DFT results

compound & symmetry & case & theory & remark & result & expt. \\
\hline
Cs$_5$AuO$_2$Te & P4/mmm & - & HSE06 hybrid DFT & without LO-TO splitting & highest phonon wavenumber at q = 0 (without LO–TO splitting) 573 cm⁻¹ & - \\
IrSbP & P2$_1$/c & -3% isotropic strain within the (001) plane & mTASK & - & calculated min. direct gap 1.292 eV & - \\
HfMo$_5$ & P4/mmm & - & DFT (PBEsol) & - & elastic stiffness coefficient c$_{33}$ 389.5 GPa; elastic stiffness coefficient c$_{44}$ 96.40 GPa; direction-averaged ω$_p$ 6.445 eV; bare in-plane plasma frequency ω$_p$,ab 6.796 eV; ω$_p$ ∥ c 5.678 eV; mean ρ$_0$ × λ over crystal directions 9.051 10⁻¹⁶ Ω m² & - \\
LaGdY$_2$Bi$_2$ & C2/m & - & HISS & - & net spin moment 1.55 μ_B/atom & - \\
Ga$_4$Al$_3$PAs$_6$ & R3m & uniaxial strain ε = -3% along [0001] & HSE06 hybrid DFT & - & frequency of the lowest Γ-point optical mode (negative values denote imaginary frequencies) 39.08 cm⁻¹ & - \\
Ta$_2$WSi$_6$ & C222 & - & r2SCAN-L & - & volume per atom 14.1 Å^3/atom & - \\
Fe$_3$PbGe$_2$ & P-6m2 & in the unit cell of Fe$_3$Sn$_2$Pb & HSE06 hybrid DFT & - & frequency of the lowest Γ-point optical mode (negative values denote imaginary frequencies) 71.05 cm⁻¹ & - \\
ScZrZn$_2$ & Amm2 & - & DFT (PBEsol) & - & frequency of the lowest Γ-point optical mode (negative values denote imaginary frequencies) 120.0 cm⁻¹ & - \\
In$_2$GaAlAs$_4$ & Pmm2 & - & r2SCAN meta-GGA & - & frequency of the lowest Γ-point optical mode (negative values denote imaginary frequencies) 49.30 cm⁻¹; orientation-averaged phonon thermal conductivity at 300 K 16.88 W/m-K; average lattice thermal conductivity of the isotopically pure crystal at 300 K 16.96 W/m-K & - \\
CsMgAgTe$_2$ & I-4m2 & - & r2SCAN meta-GGA & - & volume per atom 34.0 Å^3/atom & - \\
CuZn2As2O8 & P-1 & - & MACE-MPA-0 (machine-learned potential) & - & volume per atom 12.8 Å^3/atom & volume = 12.06 Å³/atom (diffraction) \\
Hf$_4$Sn$_2$Bi$_3$Sb$_3$ & Fmm2 & - & DFT (PBEsol) & - & v$_L$ (polycrystal) 3.634 km/s; transverse sound velocity v$_t$ of the polycrystalline aggregate 1.946 km/s; θ$_D$ from elastic constants 223.5 K & - \\
Li$_7$TaO$_6$ & R3 & +2.4% isotropic strain within the (0001) plane & r2SCAN+rVV10+SOC & - & volume per atom 9.4 Å^3/atom & - \\
BeCu$_2$GeSeS$_3$ & Cm & - & r2SCAN meta-GGA & - & mean nearest-neighbour (NN) distance of sulfur for a coordination number of 4 2.237 Å; mean nearest-neighbour (NN) distance of selenium for a coordination number of 4 2.366 Å & - \\
ordered Cs$_{0.75}$Rb$_{0.25}$Cl & Cmmm & - & DFT (PBEsol) & without LO-TO splitting & highest phonon wavenumber at q = 0 (without LO–TO splitting) 142 cm⁻¹ & - \\
SrLaAgAl & F-43m & - & DFT (PBEsol) & without LO-TO splitting & highest phonon wavenumber at q = 0 (without LO–TO splitting) 192 cm⁻¹ & - \\